Q: What does r2SCAN+U give for NiFeP2O8 in R3?
A: The V/N is 11.8 Å3/atom.

Task: estimate the r²SCAN result for Y8P3OSe4 in R-3m.
Answer: V/N 22.3 Å3/atom

Q: What does r²SCAN give for RbAmO5C in P63/mmc?
A: The V/N is 15.1 Å3/atom.
Measurements on it find a volume of 14.84 Å³/atom (diffraction).

Q: What does r²SCAN give for Sr2ZrNbO6 in Fm-3m?
A: The V/N is 13.7 Å3/atom.

Q: What does r2SCAN+rVV10 give for Ba4Sb3 in I-43d?
A: The V/N is 40.7 Å3/atom.

Task: estimate the r2SCAN+rVV10 result for Zn3K2Cl8 in C2/m.
Answer: V/N 26.9 Å3/atom

Q: What does r²SCAN give for Sn2Al3ZnCa3 in P-62m?
A: The V/N is 23.2 Å3/atom.

Task: estimate the r2SCAN+rVV10 result for C12H14MgN4O10 in P-1.
Answer: V/N 9.1 Å3/atom
When it is measured, the volume is 9.51 Å³/atom (292 K, diffraction).

Task: estimate the r²SCAN result for BaCeNiS3 in Cmcm.
Answer: V/N 23.3 Å3/atom

Q: What does r²SCAN give for TiCu3NaSe4 in P-43m?
A: The V/N is 22.4 Å3/atom.

Task: estimate the r²SCAN result for Mn2AuSe4 in Fd-3m.
Answer: V/N 22.0 Å3/atom

Q: What does r²SCAN give for Sn3In8Sr3 in Immm?
A: The V/N is 29.0 Å3/atom.